Simulation summary

Calculations on L12 PdAu3 in Pm-3m with rVV10 yield a formation energy of -0.07 eV/atom. In experiments on PdAu3 (alloy, Fm-3m), the formation enthalpy is -32 kJ/mol, or -0.082 eV/atom (298 K, direct reaction calorimetry).
With revTPSS, we obtain for L12-ordered Fe3Pt a formation energy of -0.04 eV/atom.
With BLYP, we obtain for Zn2P2S6 in C2/m (remark: it relaxed far from the starting structure) a formation energy of -0.38 eV/atom.
With DFT-PBE, we obtain for alpha-Ta5Si3 in I4/mcm a lattice constant a of 6.557 Å and a lattice constant c of 11.928 Å. Measurements on it find a = 6.503, c = 11.849 Å (experimental value quoted from Parthé et al. 1955).
With DFT-PBEsol, we obtain for zircon-type yttrium arsenate a formation energy of -2.48 eV/atom.
Calculations on Heusler Ni2TiGa with rVV10 yield a net magnetic moment of 0.00 μB/atom.
Calculations on B3 Ba5 F1 O9 in Pnma with DFT-r2SCAN yield a cohesive energy of 6.21 eV per atom.
Calculations on Sr2SnSe5 (strontium tin selenide) in P21212 (structure relaxed with r2SCAN+rVV10) with B3LYP yield a theoretical band gap of 2.10 eV.
Calculations on tantalum pentachloride (TaCl5) in C2/m with DFT-PBEsol yield a theoretical least direct gap of 2.83 eV.
With DFT-HSE06, we obtain for Ge2 Mn1 Na2 Se6 in I4/mcm (remark: in its own antiferromagnetic order) a net magnetic moment of 0.00 μB/atom.
Calculations on defect chalcopyrite HgIn2Te4 with rev-vdW-DF2 yield a theoretical least direct gap of 0.39 eV. Experiment gives it a band gap of 0.86 eV (defect chalcopyrite (uncertain), 298 K).
Calculations on Cr5B3 (chromium boride) in I4/mcm with PET-OMATPES (a learned potential that was trained on r2SCAN), at its own relaxed structure and not DFT's yield a formation energy of -0.43 eV/atom. Experiment gives Cr5B3 (I4/mcm) a formation enthalpy of -248.9 kJ/mol (tetragonal, 298 K).
With vdW-DF-cx, we obtain for Na2Ta4O11 (sodium tantalum oxide) in R-3c a volume of 12.0 Å³/atom. Experiment gives it a volume of 11.99 Å³/atom (diffraction).
Calculations on Cs2AgSbCl6 double perovskite in Fm-3m with revPBE yield a formation energy of -1.26 eV/atom.
Calculations on LaRu4Sb12 in Im-3 with DFT (LDA) yield an elastic constant C33 of 221 GPa, an elastic constant C44 of 43.8 GPa and an elastic constant C66 of 43.8 GPa.
With PBE+D3, we obtain for La3S4 (lanthanum sulfide) in I-43d a net magnetic moment of 0.00 μB/atom.
With r2SCANh, we obtain for Ba2YbTaO6 in Fm-3m a theoretical least direct gap of 3.49 eV.
Calculations on CsCl-type CsBr in Pm-3m with optB88-vdW yield an elastic constant C33 of 32.6 GPa, an elastic constant C44 of 9.8 GPa and an elastic constant C66 of 9.8 GPa. When it is measured, the C44 is 7.5 GPa (CsCl structure, single crystal, 298 K, adiabatic, ultrasonic).
Calculations on boron carbide (B4C) in Cm with HSEsol yield a theoretical least direct gap of 4.08 eV. Experiment gives B4C (icosahedral, R-3m) a band gap of 2.0 eV.
Calculations on rocksalt potassium iodide with B3LYP yield an isotropic shear modulus of 5.73 GPa, an isotropic Young's modulus of 14.4 GPa, an isotropic Poisson's ratio of 0.260, an elastic constant C11 of 22.1 GPa, an elastic constant C12 of 4.0 GPa and an elastic constant C13 of 4.0 GPa. Measurements on it find a shear modulus of 6.21 GPa, a Young's modulus of 15 GPa (polycrystal, 298 K), a Poisson's ratio of 0.265 (298.15 K), a C11 of 27.5 GPa (NaCl type, single crystal, 298 K) and a C12 of 4.36 GPa (NaCl type, single crystal, 298 K, adiabatic).
With MS2, we obtain for B2 TiRu a formation energy of -0.83 eV/atom. Experiment gives TiRu (Pm-3m) a formation enthalpy of -154 kJ/mol, or -0.798 eV per atom (by calorimetry).
With r2SCAN+rVV10, we obtain for sodium bromate (NaBrO3) in P213 an isotropic shear modulus of 20.4 GPa, an isotropic Young's modulus of 51.6 GPa, an isotropic Poisson's ratio of 0.267, an elastic constant C11 of 70.7 GPa, an elastic constant C12 of 20.1 GPa and an elastic constant C13 of 20.1 GPa. As measured, it has a shear modulus of 16.68 GPa (cubic, single crystal, 298 K, Hill average of single-crystal constants, adiabatic, ultrasonic pulse), a Poisson's ratio of 0.265 (cubic, single crystal, 298 K, Hill average of single-crystal constants, adiabatic, ultrasonic pulse), a C11 of 54.5 GPa (cubic, single crystal, 298 K) and a C12 of 19.1 GPa (cubic, single crystal, 298 K).
Calculations on rhodium(III) sulfide (Rh2S3) in Pbcn with DFT-PBE yield a lattice constant a of 8.537 Å, a lattice constant b of 6.036 Å and a lattice constant c of 6.181 Å. In experiments on it, a = 8.462, b = 5.985, c = 6.138 Å (diffraction, on the paper's own axes).
With rev-vdW-DF2, we obtain for Ba2YCu3O7 in Pmmm a spin moment of Cu of 0.00 μB.
With rVV10, we obtain for corundum-type rhodium(III) oxide a volume of 11.1 Å³/atom.
With DFT-r2SCAN, we obtain for Ce6 S17 Si4 in P-1 a spin moment of Ce of 1.00 μB.
Calculations on MoSi2-type Hf2Cu with DFT-r2SCAN yield a cohesive energy of 5.69 eV per atom.
With r2SCAN+D4, we obtain for rock-salt LaTe in Fm-3m a formation energy of -1.85 eV/atom. Experiment gives it a formation enthalpy of -279.2 kJ/mol (298 K, Knudsen effusion mass spectrometry).
With PBE0, we obtain for GdScO3 in Pnma (remark: of the electrons alone, at long wavelengths) a refractive index of 2.05 and a birefringence of 0.0499. Measurements on GdScO3 (Pnma) find a refractive index of 2.17 (film, ellipsometry at 400 nm).
Calculations on wurtzite cadmium sulfide with r2SCAN+D4 (remark: the highest of several in any direction) yield a LO phonon at Γ of 299 cm⁻¹. As measured, it has a zone-centre LO phonon of 304 cm⁻¹ (wurtzite).
With HSE06+D3, we obtain for BaCu2GeS4 in P3121 a theoretical band gap of 2.58 eV. Measurements on it find a band gap of 2.47 eV (powder).
With PBE0, we obtain for Cs2CuNbSe4 (cesium copper niobium selenide) in Fddd a lattice constant a of 5.820 Å, a lattice constant b of 14.878 Å and a lattice constant c of 25.905 Å. Measurements on it find a = 5.804, b = 14.486, c = 25.418 Å (293 K, X-ray diffraction, on the paper's own axes).